When an ordered ReSi0.5Ge0.5(100) slab (P21, monoclinic) (thickness t = 4.9 Å) is calculated with DFT-PBE, the surface energy σ is 1.55 J/m².
We ran DFT (LDA) on CdMgZn4Se6 (P3m1, trigonal) and found that its bulk elastic modulus is 64 GPa.
When a CuPt-ordered In0.5Al0.5P(11-20) slab (thickness t = 6.0 Å) is calculated with DFT-PBEsol, the calculated minimum direct band gap is 0.568 eV. In experiments on In0.5Al0.5P (alloy, F-43m), the smallest direct gap is 2.69 eV (film, 5 K).
When a substitutional scandium impurity at the tantalum site in TaW2Si6 (C2/m, monoclinic) (1/5 substitution) is calculated with PET-OMat-S (machine-learned potential), the substitution energy E_sub is 0.75 eV.